Formula; Symmetry; System; Functional; Remark; Result; measured
Mo2SSeTe2; C2/m; sheet, 2 layers; HSE06+D3; -; electron affinity 3.3 eV; -
tetragonal ordered Cs₀.₅Rb₀.₅HCl₂; I422; (1 0 0) facet, 7.2 Å slab; r²SCAN+SOC; doubtful: it includes the strain energy of another functional's geometry; surface energy σ 0.1 J m⁻²; -
rhombohedral HgCaI₂; R3̄m; -; PET-OMat-S (machine-learned potential); -; bulk elastic modulus 4 GPa; -
tetragonal ZnTa₈; I4/mmm; (1 1 0) facet, 13.6 Å slab; GGA-PBEsol; -; electronic DOS in a window of about ±0.2 eV centered on the Fermi energy 0.954 states/eV per atom; -
RaPo3; P4/mbm; -; r²SCAN; -; formation enthalpy -0.9 eV/atom; -
tetragonal ordered Hf₀.₂₅Zr₀.₇₅N; P4/mmm; (1 1 0) facet, 4.5 Å slab; HSE; -; WF 2.6 eV; -
rhombohedral HfMgO₃; R3̄; (101̄1) facet, 13.1 Å slab; r²SCAN+D3(BJ); -; surface energy σ 1.9 J m⁻²; -
Au4Ag3Sn2; C2/m; -; GGA-PBEsol; -; cell volume per atom 18 Å3/atom; -
GaNi₂P; -; (010) surface slab, roughly 8 angstroms thick, using the ordered phase's crystallographic axes; HISS+SOC; -; WF 4.9 eV; -
orthorhombic PdPtMg₂; Cmmm; V_{Pt}⁰ defect, 32-atom supercell, elemental reference states; GGA-PBEsol; -; formation enthalpy 2.1 eV; -
orthorhombic HgAg₂SI₂; Cmc2₁; -; PET-OMat-S (machine-learned potential); -; "isotropic shear modulus μ (Hill approximation) 6.23 GPa; VRH-averaged elastic modulus E 16.95 GPa; Poisson's ratio (Voigt–Reuss–Hill average) 0.360; speed of sound (longitudinal, polycrystalline) 2.200 km s⁻¹; aggregate shear-wave velocity VS 1.027 km s⁻¹; elastic Debye temperature θD 107.4 K"; -
orthorhombic FeLa₃C₃; Cmcm; (0 0 1) facet, 13.6 Å slab; GGA-PBEsol; -; "mean distance to the closest neighbouring atom 2.104 Å; separation of the film's two opposite outermost atomic planes 10.93 Å; shortest nearest-neighbor distance 1.758 Å"; -
cubic ordered Mg₀.₂₅Zn₀.₇₅S; P4̄3m; Bi_{S} defect, 1 out of 16; LDA+U; -; "calculated max. energy gap near EF 0.982 eV; calculated HOMO-LUMO energy gap ΔEHL 0.142 eV"; Mg0.25Zn0.75S (alloy, P63mc): band gap = 3.95 eV (film, 300 K, optical transmission)
monoclinic ZrS₃; P2₁/m; -; HSE06@PBE; -; calculated electronic band gap 2.1 eV; band gap = 2.0 eV (roughly, at an unstated temperature)
InAlGa2P3As; Pm; -; r²SCAN; -; conduction-band effective mass 0.12 m_0; -
rhombohedral CuNO₃; R3̄c; P_{N} defect, 1 out of 8; r²SCAN; doubtful; substitution energy -5.5 eV; -